Simulation summary

| formula | space group | case | method | result | measured |
|---|---|---|---|---|---|
| 6H-SiC | P63mc | - | rev-vdW-DF2 | polycrystalline shear modulus in the Voigt-Reuss-Hill approximation 187.4 GPa; Young's modulus (Voigt–Reuss–Hill average) 435.8 GPa; ΔE relative to P-6m2 -530.8 meV/atom; VRH Poisson's ratio 0.162; hardness (Vickers, empirical estimate) 28.30 GPa | shear modulus = 195 GPa (α (mainly 6H), ceramic, hot-pressed, Al-based sintering aid, ultrasonic wave speeds), Young's modulus = 450 GPa (α (6H)), Poisson's ratio = 0.16 (α (mainly 6H), ceramic, hot-pressed, Al-based sintering aid, ultrasonic wave speeds), Knoop hardness = 24.32 GPa (6H) |
| K2PdF6 | Fm-3m | - | PBEsol | polycrystalline shear modulus in the Voigt-Reuss-Hill approximation 9.77 GPa; Young's modulus (Voigt–Reuss–Hill average) 25.20 GPa; elastic modulus C11 33.24 GPa; elastic modulus C12 13.32 GPa; elastic modulus C44 9.65 GPa | - |
| LiAgPbN2 | P-4m2 | - | PBEsol | polycrystalline shear modulus in the Voigt-Reuss-Hill approximation 34.84 GPa; Young's modulus (Voigt–Reuss–Hill average) 91.94 GPa; elastic modulus C11 142.2 GPa; elastic modulus C12 86.50 GPa; elastic modulus C13 54.21 GPa; elastic modulus C33 108.8 GPa | - |
| SrHfNi2Sb2 | R3m | - | SevenNet-0 (machine-learned potential) | polycrystalline shear modulus in the Voigt-Reuss-Hill approximation 26.87 GPa; Young's modulus (Voigt–Reuss–Hill average) 71.41 GPa; elastic modulus C11 120.5 GPa; elastic modulus C12 62.07 GPa; elastic modulus C13 48.35 GPa; elastic modulus C33 83.73 GPa | - |
| Ni2Cu3Al | Pm | - | EAM (force field) | polycrystalline shear modulus in the Voigt-Reuss-Hill approximation 32.12 GPa; Young's modulus (Voigt–Reuss–Hill average) 85.17 GPa | - |
| Ta2ZrCN2 | Pm | - | MACE-MPA-0 (machine-learned potential) | polycrystalline shear modulus in the Voigt-Reuss-Hill approximation 93.93 GPa; Young's modulus (Voigt–Reuss–Hill average) 249.8 GPa | - |
| Ta2W2GeSi7 | Imm2 | - | PET-OMat-S (machine-learned potential) | polycrystalline shear modulus in the Voigt-Reuss-Hill approximation 141.7 GPa; Young's modulus (Voigt–Reuss–Hill average) 339.2 GPa; VRH Poisson's ratio 0.197; isotropic aggregate VP 6.258 km/s; speed of sound (shear waves, polycrystal) 3.844 km/s; Debye characteristic temperature from elastic data 518.9 K | - |
| titanium orthosilicate (TiSiO4) | F-43m | - | PBE | polycrystalline shear modulus in the Voigt-Reuss-Hill approximation 25.17 GPa; Young's modulus (Voigt–Reuss–Hill average) 70.15 GPa; elastic modulus C11 131.9 GPa; elastic modulus C12 98.72 GPa; elastic modulus C44 33.31 GPa | - |
| La2Y2Si3 | P-6m2 | - | PET-OMAD-S (machine-learned potential) | polycrystalline shear modulus in the Voigt-Reuss-Hill approximation 11.28 GPa; Young's modulus (Voigt–Reuss–Hill average) 31.60 GPa; elastic modulus C11 73.07 GPa; elastic modulus C12 61.57 GPa; elastic modulus C13 34.64 GPa; elastic modulus C33 76.14 GPa | - |
| MoSSe | P-3m1 | - | LDA | polycrystalline shear modulus in the Voigt-Reuss-Hill approximation 33.49 GPa; Young's modulus (Voigt–Reuss–Hill average) 83.44 GPa; elastic modulus C11 214.3 GPa; elastic modulus C12 56.71 GPa; elastic modulus C13 18.60 GPa | - |
| NiCu2 | Fm-3m | - | PBE | polycrystalline shear modulus in the Voigt-Reuss-Hill approximation 8.66 GPa; Young's modulus (Voigt–Reuss–Hill average) 25.35 GPa; elastic modulus C11 122.8 GPa; elastic modulus C12 113.5 GPa; elastic modulus C44 13.12 GPa; VRH Poisson's ratio 0.464 | - |
| wurtzite beryllium sulfide | P6_3mc | - | PBE+D2 | polycrystalline shear modulus in the Voigt-Reuss-Hill approximation 68.19 GPa; Young's modulus (Voigt–Reuss–Hill average) 166.3 GPa; elastic modulus C11 196.0 GPa; elastic modulus C12 58.12 GPa; elastic modulus C13 37.94 GPa | - |
| PdPtNi2 | Pmm2 | - | SevenNet-0 (machine-learned potential) | polycrystalline shear modulus in the Voigt-Reuss-Hill approximation 47.61 GPa; Young's modulus (Voigt–Reuss–Hill average) 132.8 GPa; VRH Poisson's ratio 0.395; isotropic aggregate VP 4.572 km/s; speed of sound (shear waves, polycrystal) 1.904 km/s; Debye characteristic temperature from elastic data 271.1 K | - |
| NbW3 | Cmmm | - | SevenNet-0 (machine-learned potential) | polycrystalline shear modulus in the Voigt-Reuss-Hill approximation 24.01 GPa; Young's modulus (Voigt–Reuss–Hill average) 69.79 GPa | - |
| gallium phosphide (GaP) | P6_3/mmc | - | LDA | polycrystalline shear modulus in the Voigt-Reuss-Hill approximation 19.35 GPa; Young's modulus (Voigt–Reuss–Hill average) 50.73 GPa; elastic modulus C11 205.6 GPa; elastic modulus C12 106.0 GPa; elastic modulus C13 3.81 GPa | GaP (F-43m): shear modulus = 55.3 GPa (isotropic average of measured elastic constants), Young's modulus = 142 GPa |
| SiGe | Cm | - | PET-MAD-S 1.6 (machine-learned potential) | polycrystalline shear modulus in the Voigt-Reuss-Hill approximation 47.68 GPa; Young's modulus (Voigt–Reuss–Hill average) 118.7 GPa; VRH Poisson's ratio 0.245; hardness (Vickers, empirical estimate) 7.200 GPa; isotropic aggregate VP 6.012 km/s; speed of sound (shear waves, polycrystal) 3.493 km/s | - |
| Ga3InAs3Sb | Cm | - | PET-OMat-S+D3(BJ) (machine-learned potential) | polycrystalline shear modulus in the Voigt-Reuss-Hill approximation 31.87 GPa; Young's modulus (Voigt–Reuss–Hill average) 80.79 GPa; VRH Poisson's ratio 0.267; hardness (Vickers, empirical estimate) 4.813 GPa; isotropic aggregate VP 4.304 km/s; speed of sound (shear waves, polycrystal) 2.425 km/s | - |
| La3CoAl2O9 | P4/mmm | - | MACE-MPA-0 (machine-learned potential) | polycrystalline shear modulus in the Voigt-Reuss-Hill approximation 99.64 GPa; Young's modulus (Voigt–Reuss–Hill average) 250.8 GPa; elastic modulus C11 286.8 GPa; elastic modulus C12 122.3 GPa; elastic modulus C13 116.8 GPa; elastic modulus C33 274.7 GPa | - |
| HgMnSSe | R3m | - | PET-OMat-S (machine-learned potential) | polycrystalline shear modulus in the Voigt-Reuss-Hill approximation 7.55 GPa; Young's modulus (Voigt–Reuss–Hill average) 19.76 GPa; elastic modulus C11 61.75 GPa; elastic modulus C12 14.86 GPa; elastic modulus C13 6.57 GPa; elastic modulus C33 14.22 GPa | - |
| CdSnGe2O7 | C2 | - | MACE-MPA-0 (machine-learned potential) | polycrystalline shear modulus in the Voigt-Reuss-Hill approximation 41.91 GPa; Young's modulus (Voigt–Reuss–Hill average) 112.9 GPa; VRH Poisson's ratio 0.347; isotropic aggregate VP 5.699 km/s; speed of sound (shear waves, polycrystal) 2.759 km/s; Debye characteristic temperature from elastic data 388.8 K | - |
| Na3MgYSe4 | P-43m | - | PET-OMat-S (machine-learned potential) | polycrystalline shear modulus in the Voigt-Reuss-Hill approximation 6.79 GPa; Young's modulus (Voigt–Reuss–Hill average) 19.18 GPa; elastic modulus C11 47.92 GPa; elastic modulus C12 31.29 GPa; elastic modulus C44 5.92 GPa; VRH Poisson's ratio 0.413 | - |
| In2AlN3 | Immm | on the lattice of Sc2AlN3 | SevenNet-l3i5+D3(BJ) (machine-learned potential) | polycrystalline shear modulus in the Voigt-Reuss-Hill approximation 127.3 GPa; Young's modulus (Voigt–Reuss–Hill average) 337.2 GPa | - |
| tin (Sn) | Fd-3m | at 8 GPa | TPSS | polycrystalline shear modulus in the Voigt-Reuss-Hill approximation 22.66 GPa; Young's modulus (Voigt–Reuss–Hill average) 61.64 GPa; elastic modulus C11 93.14 GPa; elastic modulus C12 63.52 GPa; elastic modulus C44 30.14 GPa | Sn (Fd-3m) at ambient pressure: C12 = 33 GPa (inelastic neutron scattering data); Sn (gray tin, Fd-3m) at ambient pressure: C11 = 69 GPa (300 K), C44 = 36.2 GPa; Sn (tetragonal, I41/amd) at ambient pressure: shear modulus = 18 GPa (298 K), Young's modulus = 49.9 GPa |
| RuCoTiSi6 | I4mm | - | PET-OMat-S (machine-learned potential) | polycrystalline shear modulus in the Voigt-Reuss-Hill approximation 64.92 GPa; Young's modulus (Voigt–Reuss–Hill average) 169.3 GPa; elastic modulus C11 168.3 GPa; elastic modulus C12 126.2 GPa; elastic modulus C13 116.2 GPa; elastic modulus C33 257.3 GPa | - |